Zr$_{2}$Ni$_{2}$In (space group Cmmm)
functional: GGA-PBEsol
near-Fermi-level density of states (DOS, window half-width ≈ 0.2 eV): 0.713 states/eV per atom

dicalcium plumbide (100) surface (space group Pnma), 18.4 Å thick
functional: GGA-PBEsol
remark: doubtful: the gap is so narrow that the bands may be crossed or inverted
theoretical band gap E$_{g}$: 0.13 eV
measured: bulk Ca2Pb (Pnma): band gap = 0.46 eV (temperature dependence of resistivity)

AlB2-type magnesium diboride, germanium-on-magnesium substitution (GeMg), 1 out of 8
functional: HSE12s
near-Fermi-level density of states (DOS, window half-width ≈ 0.4 eV): 0.172 states/eV per atom

MgMnSi (space group P4/nmm), (100) surface, 9.5 Å film
functional: GGA-PBEsol
surface formation energy: 1.79 J m-2